Simulation summary

Within DFT (r2SCAN), tetragonal K3NpO2F5 [No. 88] is found to have a magnetisation of 0.063 T.
Within r2SCAN+U, monoclinic Cs3NpF7 [No. 8] is found to have a magnetisation of 0.13 T.
Within DFT (r2SCAN), rhombohedral Na6ZnF12 [No. 148] is found to have a magnetisation of 0.19 T and a spin polarisation at Fermi level of -100 %.
monoclinic Na2CoH2F8 [No. 12] was studied in r2SCAN+U, where its magnetisation equals 0.085 T.
Within DFT (r2SCAN), CaAg5F8 [I-4] is found to have a magnetisation of 0.062 T.
Within DFT (r2SCAN), tetragonal MnPd4Au4 [No. 139] is found to have a magnetisation of 0.37 T and a spin polarisation at Fermi level of -12 %.
RbK2Np3S8 [Cm] was studied in r2SCAN+rVV10, where its magnetisation equals 0.21 T.
Within DFT (r2SCAN), C36 ZrFe2 is found to have a magnetisation of 0.94 T and a spin polarisation at Fermi level of 10 %. As measured, ZrFe2 (Fd-3m) has a net moment of 1.05 μB/atom (at 4.2 K).